Computed values

With TM, we obtain for neutral B at an interstitial site in YRhAu<sub>2</sub> in P4/mmm, #123 (32-atom cell, from the pure elements) (remark: doubtful: it includes the strain energy of another functional's geometry) an energy of formation of 0.92 eV. With r²SCAN+rVV10, we obtain for an As dopant on a Ti site in AlB2-type TiB<sub>2</sub> in P6/mmm, #191 (1 in 8) a substitutional energy of 8.07 eV. Calculations on the (100) surface of MoPtNi2 in I4/mmm (3.7 Å film) with mBEEF yield a WF of 5.08 eV. With r²SCAN+D3(BJ), we obtain for an ultrathin sheet of ordered GaTe<sub>0.5</sub>Se<sub>0.5</sub> in P3m1, #156 (1 layer) a computed band gap E<sub>g</sub> of 1.73 eV. In the lab, GaTe0.5Se0.5 (alloy, monoclinic, C2/m) shows a band gap of 1.8 eV (nanostructure, photoluminescence). Calculations on a Ta dopant on a Nb site in cubic perovskite BaNbO<sub>3</sub> in Pm-3m, #221 (1 in 7) with HSE06 hybrid DFT yield a DOS within ~0.4 eV of E<sub>F</sub> of 0.207 states/eV per atom. Calculations on RhCuAl in Fmmm, #69 with vdW-DF yield a computed band gap E<sub>g</sub> of 0.00 eV. Calculations on a vanadium dopant on a Mo site in Zr<sub>2</sub>MoCu in Fm-3m, #225 (1 in 8) with DFT (PBEsol) yield a DOS within ~0.4 eV of E<sub>F</sub> of 0.764 states/eV per atom, a spin polarisation near the Fermi level of -2.38 % and a largest atomic spin magnetic moment of 0.764 μB. With PBEsol+D3(BJ), we obtain for ordered Cd<sub>0.25</sub>Hg<sub>0.75</sub>S in P-43m, #215 (remark: doubtful: it includes the strain energy of another functional's geometry) an enthalpy of formation of -0.41 eV atom⁻¹. With r2SCAN meta-GGA, we obtain for Ca<sub>5</sub>Bi<sub>3</sub> in P6<sub>3</sub>/mcm, #193 a DOS within ~0.4 eV of E<sub>F</sub> of 0.270 states/eV per atom. Calculations on K<sub>2</sub>VBr<sub>6</sub> in C2/m, #12 with HSE06 hybrid DFT yield a smallest interatomic separation of 2.433 Å. With r²SCAN+SOC, we obtain for V<sub>3</sub>Ru<sub>4</sub>Zn in R-3m, #166 a DOS within ~0.2 eV of E<sub>F</sub> of 0.657 states/eV per atom. With DFT-LDA, we obtain for YLuSb<sub>2</sub>O<sub>8</sub> in C2, #5 a computed band gap E<sub>g</sub> of 2.32 eV. With DFT-LDA, we obtain for Zr<sub>4</sub>ZnGaC<sub>2</sub> in P-6m2, #187 (remark: doubtful: it includes the strain energy of another functional's geometry) an enthalpy of formation of -0.66 eV atom⁻¹. Calculations on NbVMoAl in Ama2, #40 with HSE06 hybrid DFT yield a computed band gap E<sub>g</sub> of 0.00 eV. Calculations on Zr4BN2 in P21/m with HSE06 hybrid DFT yield a DOS within ~0.4 eV of E<sub>F</sub> of 0.301 states/eV per atom. With r2SCAN meta-GGA, we obtain for a Pb dopant on a Ti site in Ti<sub>2</sub>Nb<sub>2</sub>C<sub>3</sub>N in R-3m, #166 (1 in 8) a unit-cell edge length a of 3.146 Å, a length of lattice vector c of 30.69 Å, a doped-site bond distance d<sub>avg</sub>, averaged over the 6 nearest neighbours of 2.340 Å and a volumetric strain based on volume per atom of 3.782 %. With OFR2, we obtain for a neutral Hf antisite on the Zr site (site 2 of 2) in Hf<sub>2</sub>Zr<sub>2</sub>TiS<sub>10</sub> in Cm, #8 (30-atom cell, from the pure elements) (remark: doubtful: it includes the strain energy of another functional's geometry) an energy of formation of -0.07 eV. Calculations on a Si dopant on a Ti site in antiperovskite Ti<sub>3</sub>InN (1 in 24) with PBEsol+DMFT yield a maximum dynamically screened moment of a d shell in the paramagnetic state of 0.434 μB and a largest instantaneous d-electron local moment of 1.634 μB. With r2SCAN meta-GGA, we obtain for the (11-20) surface plane of CdZn<sub>3</sub>Se<sub>2</sub>Te<sub>2</sub> in P3m1, #156 (8.4 Å film) an electron affinity (EA) of 3.57 eV. Calculations on the (311) surface of gamma′-Ni3Al in Pm-3m (6.4 Å film) with DFT (PBEsol) yield a DOS within ~0.2 eV of E<sub>F</sub> of 1.067 states/eV per atom, a spin polarisation near the Fermi level of -38.71 % and a largest atomic spin magnetic moment of 0.356 μB. Calculations on the (11-20) surface plane of NbW<sub>4</sub>Mo in P3m1, #156 (4.5 Å film) with r2SCAN meta-GGA yield a surface energy σ of 3.18 J/m^2. Calculations on the (11-20) surface plane of PrAlH<sub>6</sub> in R-3m, #166 (9.4 Å film) with HSE03 yield a magnetic moment of 0.25 μ_B/atom. With r2SCAN meta-GGA, we obtain for the (11-20) surface plane of Cd<sub>3</sub>Zn<sub>2</sub>SeTe<sub>4</sub> in R3m, #160 (4.4 Å film) an ionization potential of 5.70 eV. With r2SCAN meta-GGA, we obtain for Cd substituting for Hg in Cs2CrHg2Br4 in I4/mmm (1 in 8) a computed widest DOS gap near the Fermi level E<sub>F</sub> of 0.755 eV and a computed highest occupied to lowest unoccupied eigenvalue gap of 0.755 eV.